Calculated properties

PBE+D3(BJ) gives Mo₂S₂SeTe in P3m1 (+2% uniaxial strain along [11-20]) a cell volume per atom of 19.6 Å3/atom.
PBE predicts that LaLuAl₂O₆ in P3̄m1 has a formation energy per atom of -3.18 eV per atom.
r²SCAN predicts that La2Ag2V3O10 in I4/mmm has a total magnetic moment per atom of 0.18 μB/atom.
AM05+U predicts that Hg2Zn2S3Se in P3m1 has a direction-averaged hole mass mh (harmonic mean) of 0.192 m0.
GFN1-xTB (tight binding) predicts that SnSi₅ in P3m1 has a second-order elastic constant C44 of 30.31 GPa, a ν_VRH of 0.301, an empirically estimated Vickers hardness of 5.262 GPa, a longitudinal wave speed cL in a polycrystal of 6.322 km s⁻¹, a polycrystalline transverse sound velocity of 3.372 km s⁻¹ and an elastic Debye temperature θD of 392.1 K.
rev-vdW-DF2 predicts that GeSnO2 in P4/nmm has a cell volume per atom of 16.0 Å3/atom.
r²SCAN gives CsCl-type NiGa a DOS within ~0.2 eV of EF of 0.408 states/eV per atom, a mean carrier speed at the Fermi energy of 7.323 10⁵ m/s, a shear modulus (VRH average) of 49.68 GPa, a Young's modulus E in the Hill approximation of 136.2 GPa, a second-order elastic constant C11 of 198.7 GPa and a second-order elastic constant C12 of 163.6 GPa.
r²SCAN gives PdCoNi₂ in F4̄3m a DOS within ~0.2 eV of EF of 0.817 states/eV per atom, a mean carrier speed at the Fermi energy of 3.549 10⁵ m/s, a spin polarisation near the Fermi level of -70.55 % and a highest spin moment of any atom of 2.142 Bohr magnetons.
PBEsol predicts that ScYAl₂O₆ in R32 has a cell volume per atom of 9.7 Å3/atom.
PBE predicts that ScGe₂TaO₆ in Amm2 has an average electron effective mass of 0.57 m0.
PBEsol predicts that Sc₂InGaO₆ in R3 has a cell volume per atom of 11.3 Å3/atom.
PBEsol gives rocksalt LaS a length of lattice vector a of 5.803 Å, a density of 5.811 g/cc and a ⟨dNN⟩ of 2.901 Å. Experimentally, LaS (Fm-3m) has a = 5.854 Å (cubic) and a density of 5.75 g/cm³ (293 K).
PBE+D3(BJ) predicts that Li2MgSb in P4/mmm has a cell volume per atom of 18.4 Å3/atom.
SevenNet-l3i5 (machine-learned potential) predicts that Rh₃Cu₃Sn₂ in R3̄m has a lowest q = 0 optical phonon frequency ν_opt (minus sign if imaginary) of 37.23 cm-1.
MACE-MPA-0 (machine-learned potential) predicts that Ti3NbCo8 in R3m (+3% biaxial strain in the (11-20) plane) has a strain energy Es of 18.98 meV/atom and an average in-plane stress (σxx + σyy)/2 (tensile > 0) of 7.779 GPa.
PBE predicts that Ga4PAsSb2 in R3m (on the lattice of Al4PAsSb2) has a calculated bandgap of 0.00 eV.
SevenNet-l3i5+D3(BJ) (machine-learned potential) gives LiCaGaAs2 in P3m1 (-1.2% biaxial strain in the (0001) plane) a cell volume per atom of 20.2 Å3/atom.
PBE predicts that V₂TaNbO₈ in Immm has a length of lattice vector a of 6.042 Å, a b lattice parameter of 6.619 Å, a cell length c of 6.733 Å, a density of 6.214 g/cc, a ⟨dNN⟩ of 2.000 Å and a shortest center-to-vertex distance in the V coordination polyhedron of 1.990 Å.
PBE predicts that B1 NaI has a cell volume per atom of 34.8 Å3/atom. Experiment gives it a volume of 33.90 Å³/atom (diffraction).
PBEsol gives HfTaSi2 in Pmm2 (at 2.5 GPa) a DOS within ~0.4 eV of EF of 0.447 states/eV per atom.
PBE gives MnAl₂Te₄ in I4̄2m (+5.4% shear strain between [001] and [100]) an average electron effective mass of 0.72 m0.
PBEsol predicts that TaNb3N4 in P-6m2 (+1.5% uniaxial strain along [0001]) has a cell volume per atom of 10.7 Å3/atom.
SevenNet-l3i5 (machine-learned potential) gives C14 Fe₂Ta a cell volume per atom of 12.8 Å3/atom.
AM05 predicts that Sr₄ScNbSe₈ in C2/m (at 2 GPa) has a calculated bandgap of 0.00 eV.
PBE predicts that MgNd₄Co in F4̄3m has a length of lattice vector a of 13.98 Å.
revPBE predicts that rhombohedral BaTiO₃ in R3m (-3% uniaxial strain along [0001]) has a direction-averaged hole mass mh (harmonic mean) of 1.186 m0.
PBEsol predicts that WMoO₆ in P4/mmm has a cell volume per atom of 13.7 Å3/atom.
PBEsol gives InAlO3 in R32 (+0.8% biaxial strain in the (11-20) plane) a length of lattice vector a of 5.215 Å, a cell length c of 13.72 Å, a density of 5.895 g/cc, a ⟨dNN⟩ of 1.974 Å, a shortest center-to-vertex distance in the Al coordination polyhedron of 1.920 Å and a largest Al–ligand distance in the first coordination shell of 1.996 Å.
LAK predicts that hexagonal WO₃ in P6/mmm has a calculated bandgap of 1.13 eV. Experimentally, WO3 (hexagonal, P6/mmm) has a band gap of 2.74 eV (nanostructure, UV-vis diffuse reflectance).
PBE gives Ge3Sc2Se3Te3 in C2/m (+0.8% uniaxial strain along [001]) a strain energy Es of 0.341 meV/atom and a uniaxial stress (tension positive) of 0.519 GPa.
PBEsol gives AlCu₂InO₄ in P3̄m1 a cell volume per atom of 11.8 Å3/atom.
PBE+U gives PbVGe₂O₇ in Ama2 a total magnetic moment per atom of 0.09 μB/atom.